First-principles data

Experiment gives unstrained SiO2 (phase not stated) a band gap of 9.0 eV (300 K). According to HSE06@PBE, orthorhombic tridymite (SiO2) [C222_1, no. 20] (ε_[010] = +4.5%, uniaxial) has a calculated bandgap of 7.31 eV.
According to HSE06@PBE, Bi2Se2ICl [Pmn2_1, no. 31] (same cell size and shape as Bi2S2ICl) has a calculated bandgap of 2.10 eV.
According to LDA, HfW3Mo2N6 [C2/m] (at 6 GPa) has a calculated bandgap of 0.00 eV.
In the lab, unstrained Cs3Sb (DO3, Fm-3m) shows a band gap of 1.6 eV. At the GGA-PBEsol level, cubic Cs3Sb [Fm-3m, no. 225] (ε_[110] = -3%, uniaxial) shows a calculated bandgap of 0.49 eV.
According to optB88-vdW, ZrSn3S8 (zirconium tin sulfide) [C2/m, no. 12] (uniaxially strained by +1% along [010], zero transverse strain) (remark: doubtful: the k-points may have missed a band edge, or a crossing of bands) has a calculated bandgap of 0.00 eV.
In experiments on PbO (P4/nmm), the band gap is 1.94 eV (an indirect gap, at 300 K, by optical absorption, on a single crystal). According to PBE+D3(BJ), α-PbO [P4/nmm] (-0.5% biaxial strain in the (001) plane) has a calculated bandgap of 1.23 eV.
Experiment gives ZnO (P63mc) a band gap of 3.34 eV. At the GW (G0W0 from PBE) level, wurtzite ZnO [P63mc] shows a calculated bandgap of 1.93 eV.
At the r2SCAN+SOC level, ZnHgTe2 [R3m] (+2% biaxial strain in the (0001) plane, other dimensions held) (remark: doubtful: so small a gap may close between the k-points) shows a calculated bandgap of 0.04 eV.
At the r²SCAN level, MgAl3 intermetallic [Cmmm, no. 65] (ε_biax = -1.5% in the (001) plane) shows a calculated bandgap of 0.00 eV.
In the lab, Al0.5Ga1.5O3 (alloy, monoclinic beta, C2/m) shows a band gap of 5.15 eV (film, XPS energy loss onset). At the HSE06@PBE level, Ga3AlO6 (gallium aluminum oxide) [Cm, no. 8] (uniaxially strained by +2% along [010], zero transverse strain) (remark: doubtful: the step to a band edge, which was taken from another method's bands, may not hold here) shows a calculated bandgap of 4.33 eV.
According to r²SCAN, Pb2BiVO6 (lead bismuth vanadium oxide) [P4/mmm, no. 123] (at 3 gigapascals) (remark: not the ground state) has a calculated bandgap of 0.00 eV.
At the HSE06@PBE level, SiGe2N4 [P2_1/m, no. 11] (+3% (010) biaxial strain, out-of-plane dimension fixed) shows a calculated bandgap of 3.60 eV.
According to PBE+D3(BJ), InGaSeTe [P3m1] (+5.4% shear strain between [11-20] and [1-100]) has a calculated bandgap of 0.28 eV.
According to HSEsol, Sc5SbSe2Te7 [P3m1, no. 156] has a calculated bandgap of 0.15 eV.
As measured, Mg0.5Zn0.5O (alloy) has a band gap of 4.5 eV (film, metastable solid solution). At the HSE06@PBE level, MgZnO2 [P3m1] (-1.5% biaxial strain in the (0001) plane) shows a calculated bandgap of 3.10 eV.
According to HSE, Cd3MgS2Se2 [Amm2, no. 38] (ε_biax = -1.2% in the (010) plane) has a calculated bandgap of 2.23 eV.
According to HSE06@PBE, Li2TaNbO6 (lithium tantalum niobium oxide) [R3, no. 146] (ε_[0001] = -0.75%, uniaxial) has a calculated bandgap of 5.47 eV.
According to GGA-PBEsol, Rb6ClBr5 [C2/m, no. 12] (ε_biax = +1% in the (100) plane) has a calculated bandgap of 4.07 eV.
In the lab, unstrained SiC (4H polytype, P63mc) shows a band gap of 3.26 eV. According to GGA-PBEsol, SiC [P-6m2, no. 187] (uniaxially strained by +2% along [1-100], zero transverse strain) has a calculated bandgap of 1.63 eV.
At the GGA-PBEsol level, Ca2AsH [P-6m2, no. 187] (at 6 gigapascals) shows a calculated bandgap of 1.30 eV.
At the PBEsol+D3 level, BaZnSe2 (barium zinc selenide) [P3m1, no. 156] (at 2 gigapascals) shows a calculated bandgap of 0.77 eV.
According to HSE06@PBE, a free-standing 2D crystal of PbSnSSe has a calculated bandgap of 1.17 eV.
According to HSE06@PBE, SnGeO4 [Imm2] has a calculated bandgap of 2.43 eV.
At the r2SCAN+rVV10 level, AlB3As4 [Imm2] (at 1.5 GPa) shows a calculated bandgap of 0.00 eV.
According to vdW-DF-cx, Mg2Zn5O7 (magnesium zinc oxide) [R3m, no. 160] has a calculated bandgap of 1.23 eV.
At the GGA-PBE level, half-Heusler RuTaSb shows a calculated bandgap of 0.64 eV.
As measured, Zn0.8Mg0.2O (alloy, wurtzite, P63mc) has an optical gap of 3.75 eV (film, 300 K, nominal composition, Mg fraction 0.1725 by EDX, Tauc plot of absorption). At the PBEsol0 level, MgZn4O5 (magnesium zinc oxide) [R3m, no. 160] (+1% (0001) biaxial strain, out-of-plane dimension fixed) shows a calculated bandgap of 3.27 eV.
Measurements on Ca3WO6 (P21/c) find a band gap of 3.6 eV (powder, diffuse reflectance). At the GGA-PBEsol level, Ca3WO6 (calcium tungsten oxide) [R-3, no. 148] shows a calculated bandgap of 3.40 eV.
According to GGA-PBE, Zr2As3PS12 [Pm] (+1.5% shear strain between [001] and [010]) has a calculated bandgap of 0.94 eV.
At the LDA level, Sn2SSe3 [P-3m1, no. 164] (+1% (0001) biaxial strain, out-of-plane dimension fixed) shows a calculated bandgap of 0.60 eV.
According to GW (G0W0 from PBE), NaLi5P2 (sodium lithium phosphide) [P3m1, no. 156] (ε_biax = -2% in the (0001) plane) has a calculated bandgap of 1.60 eV.
At the optB88-vdW level, TaWMo2Se8 (tantalum tungsten molybdenum selenide) [Pmm2, no. 25] (+2.4% (010) biaxial strain, out-of-plane dimension fixed) shows a calculated bandgap of 0.00 eV.